Simulation summary

1. In4AuSb5 (Imm2): hybrid DFT (HSE06) cell volume per atom 33.8 A^3/atom
2. NbHfCN (I-4m2): PBEsol+DMFT largest persistent d-electron local moment in the paramagnet 0.069 μB, largest instantaneous d-shell magnetic moment 1.638 μB, quasiparticle mass renormalisation 1.060
3. Ti2Ru4IrAl3 (P4mm): DFT (PBEsol) lowest optical phonon frequency at Γ (imaginary shown as negative) 70.56 cm⁻¹, phonon resistivity ρ_ph perpendicular to c at room temperature 13.27 μΩ·cm, ρ_c (phonon-limited, 300 K) 21.84 μΩ·cm, total EPC strength λ 0.332, average distance an electron travels between collisions at room temperature 9.198 nm
4. AlWN3 (P2_1/m): DFT (r2SCAN) E_form -0.70 eV atom⁻¹
5. TaV5 (Cmmm): MACE-MPA-0 (machine-learned potential) (remark: without LO-TO splitting) top zone-centre optical mode 211 cm⁻¹
6. WRu3 (P4/mmm): DFT (r2SCAN) product of resistivity and electron mean free path along the c direction 10.23 10⁻¹⁶ Ω m²
7. SrIr2In2 (I4/mmm): BLYP E_form -0.41 eV atom⁻¹
8. W3S8O (Cmmm): DFT (r2SCAN) lattice parameter a 9.103 angstrom, lattice parameter b 15.69 angstrom, cell length c 4.422 angstrom, density ρ 4.334 g/cm³, mean nearest-neighbour (NN) spacing 2.270 angstrom, minimum first-shell distance around O 2.211 angstrom
9. BeAg2TiSe4 (I-42m): PBEsol+U cell volume per atom 22.8 A^3/atom
10. Ba4Au (Pm-3m): DFT (PBEsol) direction-averaged ω_p 1.966 eV, mean ρ_0 × λ over crystal directions 50.17 10⁻¹⁶ Ω m², isotropic Poisson ratio (VRH) 0.274, longitudinal wave velocity of the polycrystalline aggregate 2.438 km s⁻¹, transverse wave speed c_T in a polycrystalline solid 1.360 km s⁻¹, Debye temperature from elastic wave velocities 120.3 K
11. Pt3Cd (Pm-3m), on the lattice of Pt3Ag: HISS (remark: doubtful: differences from other cells or methods may come from unequal k-meshes, smearings or other settings) lowest optical phonon frequency at Γ (imaginary shown as negative) 126.4 cm⁻¹
12. Li2InAlSeS3 (P1), -1.6% biaxial strain in the (001) plane: M08-HX calculated energy band gap 5.97 eV
13. Sn3S4Se2 (C2/m), -1.5% uniaxial strain along [010]: DFT-LDA cell volume per atom 22.6 A^3/atom
14. ScAl3N4 (Amm2), -1% biaxial strain in the (010) plane: DFT (r2SCAN) elastic strain energy 2.697 meV/atom, half-trace of the in-plane stress tensor (compression negative) -3.556 GPa
15. SrMg4Sc (F-43m), +2.4% uniaxial strain along [110]: BEEF-vdW cell volume per atom 27.4 A^3/atom
16. NbOClBr2 (C2), -0.8% uniaxial strain along [100]: rVV10 lowest optical phonon frequency at Γ (imaginary shown as negative) 40.29 cm⁻¹
17. AlGa2P2Sb (Cm), +1% biaxial strain in the (100) plane: DFT (r2SCAN) (remark: doubtful) static dielectric constant 12.4
18. Tl3VSeS3 (R3m): DFT (r2SCAN) density ρ 6.215 g/cm³, mean nearest-neighbour (NN) spacing 2.515 angstrom, lattice parameter a 10.68 angstrom, cell length c 6.806 angstrom, average distance between each S atom and its closest neighbour 2.148 angstrom, average distance between each Se atom and its closest neighbour 2.301 angstrom
19. Cd4SnSe5 (I4/mmm), +1% uniaxial strain along [110]: DFT-LDA N(E) within ~0.2 eV of E_F 0.195 states/eV per atom, elastic strain energy 0.676 meV/atom, uniaxial tensile stress (negative in compression) 0.981 GPa
20. InGa3N4 (P3m1): PET-MAD-S 1.6 (machine-learned potential) directionally averaged lattice thermal conductivity κ_L at room temperature 80.58 W/(m·K), lattice thermal conductivity perpendicular to the c axis at room temperature 94.54 W/(m·K), c-axis κ_lat at room temperature 52.64 W/(m·K), average lattice thermal conductivity of the isotopically pure crystal at room temperature 90.43 W/(m·K) [measured: In0.25Ga0.75N (alloy, P63mc): thermal conductivity = 2.8 W/(m K) (film, 608 nm, 295 K, time-domain thermoreflectance)]
21. CsRbCa2P2 (P4mm): DFT-LDA cell volume per atom 31.3 A^3/atom
22. BaCaIn2Al2Te8 (P422), -1% biaxial strain in the (001) plane: DFT (r2SCAN) lattice parameter a 8.366 angstrom, cell length c 7.075 angstrom, density ρ 4.969 g/cm³, mean nearest-neighbour (NN) spacing 2.792 angstrom, minimum first-shell distance around In 2.815 angstrom, maximum first-shell In–neighbour separation r_max 2.815 angstrom
23. Pt4SiGe (Imma): vdW-DF3-opt2 E_form -0.41 eV atom⁻¹
24. SrGa2Al4 (Cmmm): DFT (r2SCAN) density ρ 4.030 g/cm³, mean nearest-neighbour (NN) spacing 2.729 angstrom, lattice parameter b 15.17 angstrom, average nearest-neighbor distance at the 16-coordinate Sr site 3.432 angstrom